Computed values

Co<sub>4</sub>NiPtCu<sub>2</sub> (No. 10); DFT-PBEsol; atomic volume: 11.4 Å^3/atom
tetragonal TlSe (I4/mcm); vdW-DF-C09; atomic volume: 28.0 Å^3/atom [experiment: volume 28.02 Å³/atom (diffraction)]
TiGaSb (No. 43); DFT (LDA); atomic volume: 17.7 Å^3/atom
pseudobrookite magnesium dititanate; rigid-ion Morse (force field); atomic volume: 11.7 Å^3/atom [experiment: volume 11.37 Å³/atom (diffraction)]
MgHgSe<sub>2</sub> (No. 115); DFT (LDA); atomic volume: 27.0 Å^3/atom
cubic lead titanate (No. 221); revTPSS; atomic volume: 12.2 Å^3/atom [experiment: PbTiO3 (P4mm): volume 12.62 Å³/atom (298 K, diffraction)]
β-antimony telluride; DFT (LDA); atomic volume: 31.1 Å^3/atom [experiment: Sb2Te3 (R-3m): volume 31.24 Å³/atom (diffraction)]
rock-salt tin telluride (No. 225), 1.5 GPa; DFT-PBE; atomic volume: 31.5 Å^3/atom [experiment: SnTe (Fm-3m) at ambient pressure: volume 31.11 Å³/atom (diffraction)]